Computed values

At the PBEsol level, Sr2MgMoO6 (I4/m) (+1.2% uniaxial strain along [100]) shows a lowest zone-center optical phonon frequency (negative if imaginary) of -44.20 cm⁻¹.
According to HSEsol, 2H-WSSe has a calculated lowest direct band-gap energy E_dir of 2.241 eV. Experimentally, WSSe (alloy, P63/mmc) has an optical gap of 1.77 eV (1 layer, micro-photoluminescence peak).
According to PBEsol, CoNiGe2 (Pmc21) has an enthalpy of formation of -0.35 eV per atom.
At the PBE level, Li5V4O8 (F-43m) (remark: not the ground state; doubtful) shows a density of states N(E) averaged over approximately E_F ± 0.4 eV of 0.474 states/eV per atom, a spin polarization around the Fermi energy of 88.60 % and a maximum local spin moment of 1.996 μB.